formula	space group	system	functional	remark	volume [Å^3/atom]	experiment
Ti₃ZrO₈	#115	under biaxial strain of -3.6% in the (110) plane	PET-OMAD-S (machine-learned potential)	-	12	-
InKS₂	#166	under biaxial strain of -0.75% in the (0001) plane	PBEsol	-	23	unstrained InKS2 (C2/c): volume 27.91 Å³/atom (diffraction)
WMo3	P-1	-	PBE	-	16	-
Ga₂TeSe	#187	under 1 GPa pressure	PBE+D3(BJ)	-	26	-
La2ScAlO6	P4/mmm	at 4 GPa	PBE	-	12	-
Nb₂AsP	#44	under biaxial strain of +2% in the (100) plane	MACE-MPA-0 (machine-learned potential)	-	17	-
wurtzite mercury(II) telluride	-	-	PBE	doubtful	37	HgTe (F-43m): volume 33.85 Å³/atom (diffraction)
CdSnGe2O7	C2	-	MACE-MPA-0+D3(BJ) (machine-learned potential)	-	13	-
dilithium oxide	#225	under biaxial strain of +2.4% in the (001) plane	PBEsol	-	8	unstrained Li2O (Fm-3m): volume 8.23 Å³/atom (diffraction)
LN-type zinc metatitanate	-	-	PBEsol	-	10	-
Ti₃Nb₅N₈	#10	-1% [010] uniaxial strain	MACE-MPA-0 (machine-learned potential)	-	10	-
Ruddlesden-Popper Ba2SnO4	I4/mmm	+3% biaxial strain in the (001) plane	RPBE	-	18	unstrained Ba2SnO4 (I4/mmm): volume 16.17 Å³/atom (diffraction)
ZnCdSi₂O₆	#146	-	PBEsol	-	10	-
MnCuSrAs₂	#119	-	SevenNet-0 (machine-learned potential)	-	21	-
CuIrSbAs	#156	-	PBEsol	-	18	-
ReSSe	P63mc	at 1 GPa	rev-vdW-DF2	-	18	-
CdHgSSe	R3m	-	Stillinger-Weber (force field)	-	26	-
potassium trichlorocadmate	#221	-	PET-OMAD-S (machine-learned potential)	-	27	-
AlNiMo₃Nb₃	#25	-	vdW-DF-C09	-	16	-
Ta₃VSi₄	#25	-	LDA	-	15	-
SI	#41	-	PET-OMAD-S+D3(BJ) (machine-learned potential)	-	28	-
SnSc₂BaO₆	#155	-	PET-OMat-S (machine-learned potential)	-	14	-
tetragonal perovskite potassium metaniobate	-	under biaxial strain of +2.25% in the (001) plane	PBE	-	14	unstrained KNbO3 (P4mm): volume 12.98 Å³/atom (diffraction)
w-BN	P63mc	-1.5% biaxial strain in the (0001) plane	PBEsol	-	6	unstrained BN (F-43m): volume 5.91 Å³/atom (diffraction)
zirconium titanate	#65	-	SevenNet-l3i5 (machine-learned potential)	-	12	-
Hf2TiSiO8	I-4m2	-	PBEsol	-	11	-
FeNiB	Fmmm	-3% biaxial strain in the (010) plane	PBE	-	9	-
MoSiC2	P3m1	+2.4% biaxial strain in the (0001) plane	r²SCAN	-	12	-
BiSbSeTe₂	#160	-	LDA	-	30	-
TaMoN₂	#58	-	PBE	-	10	-
Ga₄N₂PAs	#6	under biaxial strain of +0.8% in the (010) plane	PBEsol	-	16	-
MoTiSnTe₆	#8	under biaxial strain of +1% in the (001) plane	rev-vdW-DF2	-	28	-